GW (G₀W₀@r2SCAN) gives MgZnS2 in Pmc21 a calculated smallest direct gap of 4.452 eV.

HISS predicts that AgCd2GaO4 in Pmn21 has a calculated smallest direct gap of 2.346 eV.

DFT-r2SCAN gives Sr2GeTe2F2 in P-4m2 a calculated smallest direct gap of 1.633 eV.

DD-RSH-CAM+SOC gives K2Li3I5 in C2/m (+5.4% shear strain between [001] and [010]) a calculated smallest direct gap of 5.801 eV.

DD-RSH-CAM predicts that InAl3As4 in I-42m (using the InAl3P4 cell parameters) has a calculated smallest direct gap of 2.065 eV.

GW (G₀W₀@LDA) gives 2H-AgInO2 in P63/mmc a calculated smallest direct gap of 2.323 eV. In the lab, AgInO2 (3-layer polytype, R-3m) shows a smallest direct gap of 3.0 eV (powder, diffuse reflectance).

DFT-HSE06 predicts that Ga3AlAs3P in R3m has a calculated smallest direct gap of 1.619 eV.

WC gives ZrGeO4 in Cmmm (P = 2 GPa) a calculated smallest direct gap of 1.412 eV.

revM06 gives K4CaSnSe2Te2 in Pm (using the K4SnPbSe2Te2 cell parameters) a calculated smallest direct gap of 3.280 eV.

DFT-r2SCAN predicts that SrN6 in Fddd (P = 5 GPa) has a calculated smallest direct gap of 4.123 eV.

DFT-HSE06 gives SrSn4Se5 in Immm (uniaxially strained by -3% along [010], zero transverse strain) a calculated smallest direct gap of 0.374 eV.

DFT-HSE06 gives MgHgS2 in R-3m (P = 6 GPa) a calculated smallest direct gap of 2.699 eV.